compound	space group	system	experiment	functional	calculated bandgap [eV]
VWRhPt	Pmmm	+4.5% shear strain between [100] and [001]	-	HSE06	0.0
tetragonal MgTaRu2	P4/mmm, tetragonal	-	-	r2SCAN+SOC	0.0
MgPt2Zn2Ga2	R-3m	-	-	SCAN	0.0
trigonal ScInAlN3	P3m1, trigonal	-	-	HSE12	3.3
orthorhombic MgSiO3	Pmma, orthorhombic	-	MgSiO3 (enstatite, Pbca): band gap 8.8 eV (300 K, normal-incidence specular reflectance)	HSE06+D3(BJ)	5.8
trigonal InAlPAs	P3m1, trigonal	-	-	TASK	2.0
cubic NbRu2Al	Fm-3m, cubic	(001) biaxial strain, ε = +0.5%	-	r2SCAN	0.0
rhombohedral CaMgSbCl	R-3m, rhombohedral	-	-	DD-r2SCANH+SOC	2.4
cubic Au2Si	Fm-3m, cubic	-	-	r2SCAN+rVV10	0.0
triclinic CuPbAsO4	P-1, triclinic	(001) biaxial strain, ε = -0.75%	-	EV93	2.2
rhombohedral Ba3Sc4O9	R-3, rhombohedral	(11-20) biaxial strain, ε = +1.5%	-	LDA	3.4
monoclinic Hf6VMoSi4	C2/m, monoclinic	-	-	r2SCAN+rVV10	0.0
AlBAs2	R3m	at 15 GPa	-	r2SCAN	0.4
cubic IrLiIn2	Fm-3m, cubic	-	-	HSE06	0.0
tetragonal LaCo2B2	I4/mmm, tetragonal	(001) biaxial strain, ε = -2%	unstrained LaCo2B2 (I4/mmm): band gap 0 eV (metallic, no gap)	HSE06	0.0
monoclinic Sc2InN3	P21/m, monoclinic	-	-	r2SCAN	1.6